Calculated properties

crystal & space group & case & measured & theory & remark & result \\
\hline
HfZrIr$_{2}$Co$_{2}$In$_{2}$ & #115 & - & - & SevenNet-0 (machine-learned potential) & - & formation energy -0.5 eV per atom \\
Sb$_{6}$MoO$_{12}$ & #148 & - & - & DFT (LDA) & doubtful: it includes the strain energy of another functional's geometry & formation energy -1.7 eV per atom \\
Hf2Ni3Si4 & P-3m1 & - & - & hybrid DFT (HSE06) & - & density of states within about 0.2 eV of the Fermi level 0.250 states/eV per atom \\
LaCoNiAs2 & P4/nmm & - & - & MACE-MPA-0 (machine-learned potential) & without LO-TO splitting & highest zone-center phonon 250 cm⁻¹ \\
C$_{10}$H$_{8}$Br$_{2}$F$_{2}$Sb$_{2}$Pt & #2 & (100) in-plane biaxial strain of +2% & - & rVV10 & - & energy relative to the unstrained cell 0.911 meV/atom; mean in-plane stress, positive in tension 0.506 GPa \\
IrTeBr & R3m & - & - & RPA@r²SCAN & doubtful: it includes the strain energy of another functional's geometry & formation energy -0.3 eV per atom \\
corundum-type Mg$_{4}$Ta$_{2}$O$_{9}$ & - & (11$\bar{2}$0) in-plane biaxial strain of +1% & - & HSEsol & - & calculated band gap 5.8 eV \\
Al$_{7}$PAs$_{4}$Sb$_{2}$ & #160 & - & - & DFT-PBEsol & - & elastic Debye temperature 356.1 K \\
Nb$_{2}$Mn & #139 & - & - & DFT-PBEsol & - & density of states within about 0.2 eV of the Fermi level 0.543 states/eV per atom; mean Fermi velocity 5.660 10⁵ m/s; shear modulus (Hill average) 70.65 GPa; Young's modulus (Hill average) 191.2 GPa; elastic constant C11 347.9 GPa; elastic constant C12 157.3 GPa \\
SrLuF$_{5}$ & #15 & - & - & AK13 & - & calculated band gap 9.0 eV \\
Ni$_{7}$Ga & #139 & - & - & DFT-PBEsol & - & lowest optical phonon at the zone centre (negative if imaginary) 149.1 cm⁻¹ \\
La$_{2}$TiNiO$_{6}$ & #148 & - & - & hybrid DFT (HSE06) & - & magnetic moment 0.2 μB per atom \\
Ga$_{6}$AlPSb$_{6}$ & #44 & (001) in-plane biaxial strain of -1% & - & DFT-PBEsol & doubtful: the gap is so narrow that the bands may be inverted & hole mass (harmonic mean over directions) 0.180 m_e \\
RbCrS2O8 & P-3 & on the lattice of KCrS2O8 & unstrained RbCrS2O8 (P-3): saturation moment per atom 0.25 μB (powder, 1.8 K, magnetisation against field) & PBEsol+U+SOC & - & magnetic moment 0.2 μB per atom \\
FeNiF$_{6}$ & #148 & in the unit cell of FePdF$_{6}$ & - & DFT-PBEsol & - & calculated band gap 0.0 eV \\
CoPtCu$_{6}$ & #187 & - & - & hybrid DFT (HSE06) & - & density of states within about 0.2 eV of the Fermi level 0.222 states/eV per atom; spin polarisation near the Fermi level -7.17 %; largest spin moment on one atom 2.051 μB \\
UCu$_{2}$Sn$_{2}$ & #129 & - & - & HSE12s & - & magnetic moment 0.6 μB per atom \\
Cu$_{3}$Ag & #59 & - & - & MACE-MPA-0 (machine-learned potential) & - & shear modulus (Hill average) 32.66 GPa; Young's modulus (Hill average) 89.46 GPa; Poisson's ratio (Hill average) 0.370; longitudinal speed of sound in a polycrystal 4.163 km/s; transverse speed of sound in a polycrystal 1.893 km/s; elastic Debye temperature 266.2 K \\
MgNi$_{4}$Ga$_{3}$ & #166 & - & - & MACE-MPA-0 (machine-learned potential) & - & formation energy -0.4 eV per atom \\
Ag2TlFeS4 & I-4 & on the lattice of Ag2TlInS4 & - & DFT (r2SCAN) & - & magnetic moment 0.6 μB per atom \\
In$_{2}$TeS$_{4}$ & #12 & - & - & BEEF-vdW & - & bulk modulus 12 GPa \\
RhLi7 & Fm-3m & +3.38% shear strain between [001] and [110] & - & rSCAN & - & density of states within about 0.2 eV of the Fermi level 0.368 states/eV per atom; energy relative to the unstrained cell 1.152 meV/atom; shear stress 0.659 GPa \\
ordered Zr$_{0.75}$Ti$_{0.25}$Se & #43 & (100) in-plane biaxial strain of -0.8% & - & DFT (r2SCAN) & - & volume 19 Å³ per atom \\
ordered Ba$_{0.25}$Ca$_{0.75}$Se & #123 & - & - & hybrid DFT (HSE06) & - & lattice constant a 4.371 Å; lattice constant c 12.23 Å; density 4.076 g/cm³; mean distance to the nearest neighbour 2.969 Å \\